Experimentally, GeTe (R3m) has a band gap of 0.6 eV (distorted rock salt). Within PBE, α-GeTe (space group R3m) is found to have a computed energy gap of 0.39 eV.
Experiment gives CaS (Fm-3m) at ambient pressure a band gap of 4.4 eV (indirect). rock-salt calcium sulfide (under 4 GPa pressure) was studied in HSE06@PBE, where its computed energy gap equals 3.34 eV.
Measurements on KBr (Fm-3m) find a band gap of 7.6 eV. Within PBEsol, CsCl-type potassium bromide is found to have a computed energy gap of 3.95 eV.
As measured, unstrained SiC (2H, P63mc) has a band gap of 3.2 eV. 2H-SiC (space group P63mc) (+0.8% biaxial strain in the (11-20) plane) was studied in GW (G0W0@PBEsol), where its computed energy gap equals 3.07 eV.
Within SCAN, TiNiGe (space group F-43m) (on the lattice of TiNiSn) is found to have a computed energy gap of 0.65 eV.
trigonal cadmium magnesium telluride (CdMgTe2) (space group P3m1, #156) was studied in PBE, where its computed energy gap equals 1.24 eV.
antifluorite sodium sulphide (under 4 GPa pressure) was studied in PBE, where its computed energy gap equals 2.77 eV.
tetragonal SiGeO4 (space group I41md, #109) was studied in PBEsol, where its computed energy gap equals 3.01 eV.
As measured, MgAg (Pm-3m) has a band gap of 0 eV (metallic, no gap). Within LDA (VWN), B2 MgAg (space group Pm-3m) is found to have a computed energy gap of 0.00 eV.
rhombohedral Ba2NCl (space group R-3m, #166) was studied in HSE06@PBE, where its computed energy gap equals 2.05 eV.
T2-MgAl2C2 (space group P-3m1) (-0.8% biaxial strain in the (11-20) plane) was studied in HSE06, where its computed energy gap equals 2.50 eV.
Within mBJ, hexagonal sodium lithium antimonide (Na3Li3Sb2) (space group P-6m2, #187) is found to have a computed energy gap of 1.95 eV.